Simulation summary

Q: What does MS2 give for YbTe (Fm-3m)?
A: The elastic modulus C$_{33}$ is 123 GPa, the elastic modulus C$_{44}$ is 20.0 GPa and the elastic modulus C$_{66}$ is 20.0 GPa.

In experiments on KMgF3 (Pm-3m), the C44 is 49.83 GPa.
Task: estimate the r2SCAN+rVV10 result for parascandolaite (KMgF$_3$).
Answer: elastic modulus C$_{33}$ 157 GPa, elastic modulus C$_{44}$ 51.6 GPa and elastic modulus C$_{66}$ 51.6 GPa

Q: What does vdW-DF2 give for NiSO$_4$·H$_2$O (C2/c, no. 15)?
A: The elastic modulus C$_{33}$ is 87.7 GPa, the elastic modulus C$_{44}$ is 32.6 GPa and the elastic modulus C$_{66}$ is 26.3 GPa.

Task: estimate the DFT-PBE result for half-Heusler HfCoSb.
Answer: elastic modulus C$_{33}$ 272 GPa, elastic modulus C$_{44}$ 73.1 GPa and elastic modulus C$_{66}$ 73.1 GPa

Task: estimate the hybrid DFT (HSE06) result for LaRu$_4$Sb$_{12}$ (Im$\bar{3}$, no. 204).
Answer: elastic modulus C$_{33}$ 222 GPa, elastic modulus C$_{44}$ 46.5 GPa and elastic modulus C$_{66}$ 46.5 GPa

Task: estimate the BLYP result for EuIrGe3 (I4mm).
Answer: elastic modulus C$_{33}$ 123 GPa, elastic modulus C$_{44}$ 25.8 GPa and elastic modulus C$_{66}$ 31.5 GPa

As measured, Mg2Sn (Fm-3m) has a C44 of 36.6 GPa (300 K).
Q: What does PBE+D3 give for cubic Mg$_2$Sn?
A: The elastic modulus C$_{33}$ is 79.0 GPa, the elastic modulus C$_{44}$ is 34.7 GPa and the elastic modulus C$_{66}$ is 34.7 GPa.

Q: What does DFT (r2SCAN) give for orthorhombic BeSiN$_2$ (Pna2$_1$, no. 33)?
A: The elastic modulus C$_{33}$ is 542 GPa, the elastic modulus C$_{44}$ is 168 GPa and the elastic modulus C$_{66}$ is 196 GPa.

Q: What does BLYP give for KPb$_2$Cl$_5$ (P2$_1$/c, no. 14)?
A: The elastic modulus C$_{33}$ is 21.2 GPa, the elastic modulus C$_{44}$ is 4.9 GPa and the elastic modulus C$_{66}$ is 5.3 GPa.

Q: What does LAK give for spinel MnFe$_2$O$_4$?
A: The elastic modulus C$_{33}$ is 222 GPa, the elastic modulus C$_{44}$ is 85.1 GPa and the elastic modulus C$_{66}$ is 85.1 GPa.

As measured, CsF (Fm-3m) has a C44 of 7.03 GPa (NaCl structure).
Q: What does revTPSS give for rock-salt CsF?
A: The elastic modulus C$_{33}$ is 39.9 GPa, the elastic modulus C$_{44}$ is 7.5 GPa and the elastic modulus C$_{66}$ is 7.5 GPa.

Task: estimate the BEEF-vdW result for GdPdBi (F$\bar{4}$3m, no. 216).
Answer: elastic modulus C$_{33}$ 107 GPa, elastic modulus C$_{44}$ 32.2 GPa and elastic modulus C$_{66}$ 32.2 GPa

Task: estimate the vdW-DF2 result for Ni3V2O8 (Cmce).
Answer: elastic modulus C$_{33}$ 197 GPa, elastic modulus C$_{44}$ 56.8 GPa and elastic modulus C$_{66}$ 54.3 GPa

In the lab, WSi2 (I4/mmm) shows a C33 of 552.3 GPa, a C44 of 211.6 GPa and a C66 of 217.5 GPa.
Q: What does revTPSS give for tetragonal WSi$_2$ (I4/mmm, no. 139)?
A: The elastic modulus C$_{33}$ is 581 GPa, the elastic modulus C$_{44}$ is 219 GPa and the elastic modulus C$_{66}$ is 223 GPa.

Task: estimate the optB86b-vdW result for CuSiO$_3$·H$_2$O (R$\bar{3}$, no. 148).
Answer: elastic modulus C$_{33}$ 159 GPa, elastic modulus C$_{44}$ 38.6 GPa and elastic modulus C$_{66}$ 38.8 GPa

In the lab, TaC (Fm-3m) shows a C44 of 153 GPa (B1, single crystal, ultrasonics).
Q: What does HSEsol give for cubic TaC?
A: The elastic modulus C$_{33}$ is 839 GPa, the elastic modulus C$_{44}$ is 205 GPa and the elastic modulus C$_{66}$ is 205 GPa.